ordered Hf0.5Zr0.5O2, (010) film, roughly 10 angstroms thick, using the ordered phase's crystallographic axes, outermost oxygen atoms replaced by sulfur by rev-vdW-DF2 => ionization potential (IP) 7.2 eV
cubic PtHgSn (F-43m) by DFT-PBEsol => N(E) within ~0.2 eV of E_F 0.458 states/eV per atom, ⟨v_F⟩ 9.007 10⁵ m/s
beta-MgCl2 (P-3m1), sheet, 4 layers by rev-vdW-DF2 => directional harmonic mean hole mass ⟨1/m_h*⟩⁻¹ 5.532 m₀
orthorhombic ordered Sn0.25Si0.75 (Cmcm), (0 0 1) slab, film thickness: 4.0 Å, termination: H by DFT (r2SCAN) => ionization potential (IP) 5.2 eV
tetragonal RhPtAl2 (P4/mmm), (1 1 0) slab, thickness t = 8.8 Å by DFT-PBE => nearest-neighbor distance averaged over all atoms 2.553 Å, distance between the top and bottom atomic planes of the slab 6.694 Å, min. internuclear distance 2.468 Å
GdTh2Fe9 (R3m) by PET-OMat-S (machine-learned potential) => atomic volume 16 Å3/atom
Ir (Cmcm) by DFT-PBE => atomic volume 15 Å3/atom [experiment: Ir (Fm-3m): volume 14.15 Å³/atom (diffraction)]
lautite (CuAsS), (1 0 0) slab, thickness t = 16.9 Å by DFT-PBEsol => N(E) within ~0.2 eV of E_F 0.065 states/eV per atom